formula & symmetry & system & method & result & experiment \\
\hline
Ni3Sn2Bi2 & Cm & - & PET-OMat-S (machine-learned potential) & shear modulus (Hill average) 32.69 GPa; Young's modulus (Hill average) 86.90 GPa; Poisson's ratio (Hill average) 0.329; longitudinal speed of sound in a polycrystal 3.586 km/s; transverse speed of sound in a polycrystal 1.809 km/s; elastic Debye temperature 223.4 K & - \\
CdSiAs2 & P3m1 & 1 GPa & DFT (r2SCAN) & density of states within about 0.2 eV of the Fermi level 0.330 states/eV per atom; mean Fermi velocity 3.977 10⁵ m/s & - \\
InGaAl2O6 & R3 & uniaxial [11-20] strain of -1.5% & DFT (PBEsol) & mean electron effective mass 0.31 electron masses & - \\
rock-salt TiN & Fm-3m & - & CHGNet 0.3.0 (machine-learned potential) & shear modulus (Hill average) 73.67 GPa; Young's modulus (Hill average) 201.4 GPa; elastic constant C11 389.9 GPa; elastic constant C12 182.8 GPa; elastic constant C44 58.50 GPa; Poisson's ratio (Hill average) 0.367 & shear modulus 173 GPa (Brillouin scattering), Young's modulus 343 GPa, C11 625 GPa (cubic), C12 165 GPa (cubic), C44 170 GPa (cubic), Poisson's ratio 0.19 (cubic) \\
RbGeBr2I & P4/mmm & - & PET-OMAD-S (machine-learned potential) & elastic constant C44 7.11 GPa & - \\
BaTiO3 & Amm2 & (001) plane strained biaxially by -0.5% & DFT (PBE) & lattice constant a 3.962 Å; lattice constant b 5.778 Å; lattice constant c 5.874 Å; density 5.758 g/cm³; mean distance to the nearest neighbour 2.068 Å; shortest distance from O to its first shell of neighbours 1.850 Å & BaTiO3 (Amm2): a = 3.99, b = 5.669, c = 5.682 Å (diffraction, on the paper's own axes); unstrained BaTiO3 (phase II): density 6.02 g/cm³ (calculated density, as from X-ray cell) \\
AlGaAs2 & Cm & Cm order with 44% unlike pairs & DFT (PBEsol) & formation energy -0.36 eV per atom & - \\
ZrCl3 & P63/mcm & (0001) plane strained biaxially by -0.8% & DFT (LDA) & energy relative to the unstrained cell 0.434 meV/atom; mean in-plane stress, positive in tension -0.377 GPa & - \\
TaCoAl10 & R-3 & - & DFT (PBEsol) & lattice constant a 4.909 Å; lattice constant c 26.14 Å; density 4.654 g/cm³; mean distance to the nearest neighbour 2.674 Å; shortest distance from Ta to its first shell of neighbours 2.768 Å; longest distance from Ta to its first shell of neighbours 2.834 Å & - \\
Ga2SeS & - & freestanding sheet & WC & hole mass (harmonic mean over directions) 2.852 m_e & - \\
MoZrTaSe6 & - & sheet & DFT (PBE) & work function 4.99 eV & - \\
Hf2ZrTi2N5 & Imm2 & - & DFT (PBEsol) & density of states within about 0.2 eV of the Fermi level 0.394 states/eV per atom & - \\